First-principles data

- Ca2N in R-3m: PBEsol lattice constant a 3.562 Å, lattice constant c 19.04 Å, density 2.242 g/cm³, mean distance to the nearest neighbour 2.405 Å, shortest distance between two atoms 2.405 Å; vs experiment: a = 3.62 Å
- Cu: r2SCAN+rVV10 density of states within about 0.2 eV of the Fermi level 0.284 states/eV per atom, mean Fermi velocity 11.48 10⁵ m/s
- ScHf₂ZrN in Cmcm: PBE formation energy -0.80 eV/atom
- Fe₃Ni₂(001) slab in C2/m, 16.5 Å thick layer: r2SCAN+rVV10 work function 4.56 eV
- AuCdSn₂ in P3̄m1, magnesium substituting for cadmium, substitution level 1/9: PBE+D3(BJ) (remark: doubtful: it includes the strain energy of another functional's geometry) substitution energy -0.55 eV
- B27 TiSi, aluminum substituting for silicon, substitution level 1/16: RPBE density of states within about 0.4 eV of the Fermi level 0.439 states/eV per atom
- NaLiS3 in Cmc21: MACE-MPA-0 (machine-learned potential) volume 21.8 Å³/atom
- HfGeSi₄N₈ in P1: PBEsol mean electron effective mass 0.65 m_e
- ordered Hf₀.₅Zr₀.₂₅Ti₀.₂₅O₂ in Pm, neutral titanium interstitial, 24-atom supercell, elemental reference states: PBEsol formation energy 2.43 eV
- PtNiSi2 in P4mm: LDA density of states within about 0.2 eV of the Fermi level 0.248 states/eV per atom, mean Fermi velocity 5.793 10⁵ m/s
- HfTiO4 in I-4m2, Nb substituting for Ti, 1 in 5: PBEsol (remark: doubtful) net spin moment of the cell 0.110 μB, largest spin moment on one atom 0.018 μB
- PtNiGe₂(010) slab in P2₁/c, 8.9 Å thick layer: PBE theoretical band gap 0.00 eV
- ordered CdIn₁.₅Ga₀.₅O₄ in R3̄m: PBEsol lattice constant a 6.457 Å, lattice constant c 15.47 Å
- NbAl3, (100) film, about 8 Å thick: PBEsol work function 4.40 eV
- InGaBAs₃(112̄0) slab in P3m1, 7.9 Å thick layer: LDA ionization energy 4.99 eV
- Mn₃Pd₂Au in Cmmm: PBEsol volume 14.7 Å³/atom